Calculated properties

According to hybrid DFT (HSE06), RuLaGe (space group P4/nmm) has a ΔH_f of -0.83 eV atom⁻¹.
At the AM05 level, Ta2NaLiSe6 (space group Amm2) (remark: doubtful: it includes the strain energy of another functional's geometry) shows a ΔH_f of -0.63 eV atom⁻¹.
At the DFT (r2SCAN) level, HfV3 (space group P4/nmm) shows a density of states N(E) averaged over approximately E_F ± 0.4 eV of 1.467 states/eV per atom.
At the r2SCAN-L level, ZrPtNiCd (space group F-43m) (remark: doubtful: it includes the strain energy of another functional's geometry) shows a ΔH_f of -0.50 eV atom⁻¹.
At the hybrid DFT (HSE06) level, KNaCu2Se2 (space group P-3m1) shows a ΔH_f of -0.82 eV atom⁻¹.
According to DFT (r2SCAN), Au2V (space group C2/m) has an average bond length from Au to its 12 closest atoms of 2.854 Å.
According to hybrid DFT (HSE06), YSn (space group Cmcm) has a mean atomic volume of 27.4 Å³/atom.
At the DFT (r2SCAN) level, Ag2AsPSe2 (space group Pmn21) (2/2 SL) shows a mean atomic volume of 24.1 Å³/atom.
According to DFT (r2SCAN), Co2YGe (space group Cmcm) has a density of states N(E) averaged over approximately E_F ± 0.4 eV of 0.575 states/eV per atom, a spin polarization near the Fermi level of -17.92 % and a maximum local spin moment of 1.395 Bohr magnetons.
At the PET-OMAD-S (machine-learned potential) level, AuAgTi6 (space group Pm-3) (1/1 SL) shows a bulk modulus K of 127 GPa.
At the RPA@r2SCAN level, Pd2AgZn (space group P4/mmm) shows a ΔH_f of -0.40 eV atom⁻¹.
At the DFT-PBEsol level, ZrHf2GeN4O2 (space group P4mm) (2/2 SL) shows a mean atomic volume of 16.3 Å³/atom.
According to DFT (r2SCAN), CaBaSTe (space group P21/m) has a ΔH_f of -2.16 eV atom⁻¹.
At the OFR2 level, AlInB4 (space group Pmmm) (1 + 1 superlattice) shows a ΔH_f of 0.33 eV atom⁻¹.
According to DFT-PBEsol, CdZnMg2SSe3 (space group Cm) (1/1 SL) has a mean atomic volume of 24.7 Å³/atom.
According to hybrid DFT (HSE06), Sr2BaTeSe2 (space group Cc) has a D_calc of 4.723 g/cm^3, an avg. NN distance r_NN of 3.172 Å, a cell length a of 8.024 Å, a b lattice parameter of 13.90 Å, a lattice constant c of 8.000 Å and an interaxial angle β in the conventional cell of 109.5 °.
According to hybrid DFT (HSE06), IrAgBa2S4 (space group C2/m) (1/1 SL) has a calculated bandgap energy of 0.00 eV.
According to hybrid DFT (HSE06), Zn6CuGaTi4 (space group P2/m) (1/1 SL) has a calculated bandgap energy of 0.00 eV.
At the vdW-DF3-opt2 level, Hf2IrPdSi2 (space group P21/c) (2 + 2 superlattice) shows a density of states N(E) averaged over approximately E_F ± 0.4 eV of 0.465 states/eV per atom.
According to DFT (LDA), InPt2Mg (space group P4/mmm) has a density of states N(E) averaged over approximately E_F ± 0.4 eV of 0.321 states/eV per atom.
According to MACE-MPA-0 (machine-learned potential), NbTiC (space group P3m1) (1/1 SL) has a Hill-averaged shear modulus G_H of 67.35 GPa, a Hill-averaged Young's modulus of 179.5 GPa, a frequency of the highest optical mode at Γ in the computed cell of 552.7 1/cm, a Voigt-Reuss-Hill Poisson ratio ν_VRH of 0.333, a polycrystalline P-wave velocity of 6.574 km s⁻¹ and a speed of sound (shear waves, polycrystal) of 3.292 km s⁻¹.
At the DFT (r2SCAN) level, Hg2CuBSe2S2 (space group C2) (1/1 SL) shows a median of the energy distribution of optical transitions of 2.936 eV.
According to DFT (r2SCAN), PtPdLa2Ge4 (space group C2/m) (2/2 SL) has a ΔH_f of -0.96 eV atom⁻¹.
At the DFT-PBEsol level, ScLuSe2 (space group P-6m2) (2/2 SL) shows a mean atomic volume of 20.6 Å³/atom.
According to EV93, a sheet of CoSe (180°-twisted bilayer, Se-on-Se stacking) has a calculated bandgap energy of 0.00 eV.
At the DFT-PBEsol level, PdTiGe (space group Pnma) (remark: doubtful: the average over energy may be far from the value at the Fermi level itself, and can even change the other way) shows a density of states N(E) averaged over approximately E_F ± 0.4 eV of 0.467 states/eV per atom.
At the DFT-PBEsol level, Fe3Ge (space group Fm-3m) shows a density of states N(E) averaged over approximately E_F ± 0.4 eV of 0.841 states/eV per atom, a spin polarization near the Fermi level of -6.39 % and a maximum local spin moment of 2.592 Bohr magnetons. Experiment gives Fe3Ge (Pm-3m) an ordered moment of 2.2 μB (for Fe, by magnetisation measurements).
According to SCAN, ZnTiHfN (space group P2/m) (1/1 SL) has a density of states N(E) averaged over approximately E_F ± 0.4 eV of 0.459 states/eV per atom.
At the mBJ level, Rb6TeSe5 (space group P31m) shows a median of the energy distribution of optical transitions of 7.276 eV.
At the DFT-PBEsol level, CuLiSiS3 (space group P1) (2/2 SL) shows a mean atomic volume of 18.0 Å³/atom.
At the DFT (LDA) level, SnCuNiCo (space group Amm2) (1/1 SL) shows a density of states N(E) averaged over approximately E_F ± 0.4 eV of 0.905 states/eV per atom and a maximum local spin moment of 0.000 Bohr magnetons.
At the DFT-PBEsol level, CaSnO3 (space group Cmcm) shows a ΔH_f of -2.32 eV atom⁻¹.